DFT results

Co3S4 (Fd-3m) | revTPSS | spin moment of Co 1.37 μB
KEuSiS4 (P21) | vdW-DF-cx | lattice constant a 6.479 Å | lattice constant b 6.478 Å | lattice constant c 8.650 Å | cell angle β 108.33 degrees
BiO(IO3) (No. 29) | LAK | computed least direct gap 3.37 eV
Ca2CuO3 (No. 71) | r2SCAN+D3 | isotropic shear modulus 74.2 GPa | isotropic Young's modulus 187 GPa | isotropic Poisson's ratio 0.259 | elastic constant C11 198 GPa | elastic constant C12 41.4 GPa | elastic constant C13 50.4 GPa
perovskite GdMnO3 | PBE+D3 | lattice constant a 5.659 Å | lattice constant b 7.591 Å | lattice constant c 5.311 Å [measured: a = 5.318, b = 5.866, c = 7.431 Å (orthorhombic distorted perovskite (Pbnm), single crystal, Pbnm setting, on the paper's own axes)]
bromellite (BeO) | LAK (remark: without LO-TO splitting) | highest zone-center phonon 897 cm-1 [measured: highest zone-centre phonon = 1097 cm⁻¹ (bromellite, Raman)]
Na3WO4Cl (No. 129) | LAK | computed least direct gap 5.29 eV
LiCaAlF6 (No. 163) | PBE0 | computed band gap 10.9 eV [measured: optical gap = 10.7 eV (optical absorption edge)]
CsBiGeS4 (No. 14) | BLYP | lattice constant a 7.036 Å | lattice constant b 7.582 Å | lattice constant c 20.290 Å | cell angle β 113.54 degrees
NiTa2O6 (No. 136) | PBEsol | electronic permittivity 7.08
θ-CuAl2 (No. 140) | BLYP | volume 16 Å³/atom [measured: volume = 14.96 Å³/atom (diffraction)]
monoclinic TlGaSe2 (No. 15) | vdW-DF3-opt2 (remark: it relaxed far from the starting structure) | volume 28 Å³/atom [measured: volume = 28.00 Å³/atom (diffraction)]